First-principles data

compound	symmetry	case	theory	remark	result	measured
Al2AsSb	P-4m2	P222 order	WC	doubtful: it includes the strain energy of another functional's geometry	energy relative to the P-4m2 order -0.001 meV/atom	-
Nb2WVO8	Cmm2	-	PBEsol	-	density of states within about 0.4 eV of the Fermi level 0.390 states/eV per atom; spin polarisation near the Fermi level 14.42 %; largest spin moment on one atom 1.225 μB	-
SnGe3Si2N8	Pm	-	PBE	-	mean electron mass 0.29 electron masses	-
Ti2Pt2GeSi	R3m	-	optB88-vdW	-	mean electron mass 0.54 electron masses	-
InGaTe2	I222	+0.75% strain applied along the [100] axis	PBE	-	longest distance from Ga to its first shell of neighbours 3.640 Å; mean transverse strain -0.194 %	-
TiVSe2Te2	-	sheet, -2% biaxial strain in its plane	PBE	-	net moment 0.20 μB per atom	-
Hf4ZrN5	R-3m	-	PBEsol	-	lattice constant a 3.180 Å; lattice constant c 39.12 Å; density 12.73 g/cm³; mean distance to the nearest neighbour 2.241 Å; shortest distance from N to its first shell of neighbours 2.221 Å; longest distance from N to its first shell of neighbours 2.291 Å	-
antifluorite dilithium selenide	Fm-3m	+1% biaxial strain parallel to (110)	r²SCAN	-	volume 18.3 Å³ per atom	unstrained Li2Se (Fm-3m): volume = 18.05 Å³/atom (diffraction)
Sb2Hf2O7	Fd-3m	-	PBEsol	-	energy of formation -2.34 eV per atom	-
CeZr3	Pm-3m	-	PBE	-	volume 24.4 Å³ per atom	-
Hf3RuNi2Ge3	Amm2	-	PBE	-	volume 15.8 Å³ per atom	-
Ti5Cr2N7	C2/m	ordering with C2/m symmetry, 33% of pairs unlike	revPBE	-	density of states within about 0.4 eV of the Fermi level 0.442 states/eV per atom; spin polarisation near the Fermi level -0.21 %; largest spin moment on one atom 1.837 μB	-